DFT results

DFT (r2SCAN) gives Mg2Ti3N2 [P63/mmc] a compression modulus of 112 GPa. HSE06, as a correction to r2SCAN+U predicts that the (112) facet of La₂NiGeO₆ [P2₁/c, #14] (against: GaAs) has a HSE06 ionisation potential (IP) of 6.80 eV and a depth of the HSE06 conduction band minimum below the vacuum level of 2.05 eV. DFT-PBEsol predicts that MgTa₂O₆ [P321, #150] (compare: structure) has a volume calculated with the PBEsol functional of 11.47 Å3/atom and a formation energy calculated with the PBEsol functional of -2.899 eV per atom. In the lab, MgTa2O6 (P42/mnm) shows a volume of 11.38 Å³/atom (diffraction). DFT (r2SCAN) predicts that LuTa₃O₉ [P2₁/m, #11] has a calculated density of 9.07 g cm⁻³, an E_hull (compound itself excluded from the hull) of 5 meV/atom and an atomization energy per atom of 7.42 eV per atom. DFT (r2SCAN) gives DyCuO₂ [P6₃/mmc, #194] a formation energy from the elements of -2.61 eV per atom. hybrid DFT (HSE06) gives KInO₂ [Pbca, #61] a calculated bandgap of 3.26 eV. DFT (r2SCAN) predicts that Li₂HgSiO₄ [Pmn2₁, #31] has a cell volume per atom of 11.2 Å3/atom. DFT-PBEsol gives ordered Ba₁.₅Sr₀.₅Si [P2₁/m, #11] a calculated bandgap of 0.00 eV. DFT (r2SCAN) gives Be2AlCN [P63/mmc] a net magnetic moment μ of 0.00 μB per atom. HSE06+D3 gives CdGaPS [R3m] a calculated smallest direct gap of 2.33 eV, a calculated energy gap including spin-orbit interaction of 2.30 eV, a calculated density of 4.67 g cm⁻³ and an E_hull (compound itself excluded from the hull) of 37 meV/atom. DFT (r2SCAN) gives the (201) facet of Al₂S₃ [Cc, #9] a γ_surf of 0.51 J/m². DFT (r2SCAN) gives Na₂Si₄O₉ [C2/m, #12] a formation energy from the elements of -2.81 eV per atom. DFT (r2SCAN) predicts that Mg₆Ti₉N₁₆ [Cmcm, #63] has a calculated density of 4.37 g cm⁻³, an E_hull (compound itself excluded from the hull) of 50 meV/atom and an atomization energy per atom of 5.71 eV per atom. DFT (r2SCAN) predicts that Li₂NH [Pnma, #62] has a net magnetic moment μ of 0.00 μB per atom. r2SCAN+rVV10 gives MnTe [P4/nmm, #129] a formation energy from the elements of -0.57 eV per atom. Measurements on MnTe (NiAs type, P63/mmc) find a formation enthalpy of -111.3 kJ/mol, or -0.5768 eV/atom. DFT (r2SCAN) predicts that Be3Nb2N4 [P63/mmc] has a calculated density of 5.77 g cm⁻³, an E_hull (compound itself excluded from the hull) of 94 meV/atom and an atomization energy per atom of 5.99 eV per atom. derived from HSE06, and from the study of a defect (r2SCAN, against HSE06's band edges, with one trapped carrier's self-interaction removed) gives Zn on Ga's site in CsRbInGaO4 [I-4] a distance from the dopant's acceptor transition level to the nearer of the VBM and CBM of 1.68 eV. r2SCAN+rVV10 predicts that the (041) facet of YSi₃ [Cmcm, #63] has a γ_surf of 1.17 J/m². DFT (r2SCAN) gives Sc₁₃Ru₇IrPt₆Si [P1, #1] a formation energy from the elements of -0.98 eV per atom. DFT (r2SCAN) predicts that Hf₆NTe₂ [P2₁, #4] (remark: the magnetic order is undecided) has a maximum on-site magnetic moment of 0.20 μ_B, a Js of 0.03 T and an abs(P(EF)) of 11 %. DFT (r2SCAN) gives Ti₂TaMo₂Ru₂ [Pnma, #62] a calculated density of 10.39 g cm⁻³, an E_hull (compound itself excluded from the hull) of 35 meV/atom, an atomization energy per atom of 6.40 eV per atom and a Fermi-level density of states of 0.26 per eV per atom. DFT (r2SCAN) gives ordered Mg₀.₈Zn₀.₂O [I4/m, #87] a net magnetic moment μ of 0.00 μB per atom. r2SCAN+rVV10 predicts that ordered Sn₀.₁Ge₀.₉ [I4̄, #82] has a calculated density of 5.42 g cm⁻³, an E_hull (compound itself excluded from the hull) of 17 meV/atom and an atomization energy per atom of 3.98 eV per atom. DFT (r2SCAN) gives the (112̄2) facet of W₂N₃ [P6₃/mcm, #193] a γ_surf of 2.51 J/m².